compound, symmetry, system, functional, remark, result, lab value
CaAl2O4 (monocalcium aluminate), "P2_1/m, monoclinic", -, GGA-PBEsol, -, formation energy per atom -3.1 eV/atom, CaAl2O4 (orthorhombic): formation enthalpy = -2326 kJ/mol
Mg4Pt2InAl, "P-6m2, hexagonal", -, LDA, -, formation energy per atom -0.6 eV/atom, -
CuHg2GaSe4, I-4, -, LDA, -, formation energy per atom -0.3 eV/atom, -
Ni2Cu2Al, "I4/mmm, tetragonal", +2% biaxial strain in the (001) plane, PET-OMat-S (machine-learned potential), without LO-TO splitting, highest-frequency Γ mode without LO–TO splitting 317 1/cm, -
A-type lanthanum oxide, -, -0.75% uniaxial strain along [1-100], r2SCAN+SOC, -, average volume per atom 16 Å^3/atom, unstrained La2O3 (Ia-3): volume = 18.62 Å³/atom (diffraction)
Ca6PtAg, "Amm2, orthorhombic", +0.75% uniaxial strain along [010], PET-OMAD-S (machine-learned potential), without LO-TO splitting, highest-frequency Γ mode without LO–TO splitting 195 1/cm, -
CdHg3O4, Pm, -1% biaxial strain in the (010) plane, rVV10, without LO-TO splitting, highest-frequency Γ mode without LO–TO splitting 535 1/cm, -
ThCr2Si2-type LaCo2P2, -, at 2 GPa, GGA-PBEsol, -, magnetic moment 0.1 Bohr magnetons per atom, "LaCo2P2 (tetragonal, I4/mmm) at ambient pressure: saturation moment per atom = 0.156 μB (magnetic measurement)"
ScGaAl2N4, "Cmmm, orthorhombic", at 16 GPa, r²SCAN, -, average volume per atom 9 Å^3/atom, -
VNbC2, "P-6m2, hexagonal", on the lattice of TaNbC2, GGA-PBEsol, -, resistivity–mean free path product in the basal plane 11.44 10⁻¹⁶ Ω m²; ρ_0 × λ (∥ c) 6.098 10⁻¹⁶ Ω m², -
Hg2Zn4S3Se3, P3m1, -1% uniaxial strain along [0001], DD-r2SCANH, -, calculated lowest direct bandgap 1.784 eV, -
SrMn2P2, "P-3m1, trigonal", on the lattice of CaMn2P2, PBEsol+DMFT, -, largest long-lived d-shell local moment in the paramagnetic state 1.558 μB; largest equal-time local magnetic moment of any d shell 2.426 μB; quasiparticle mass renormalisation 3.159, -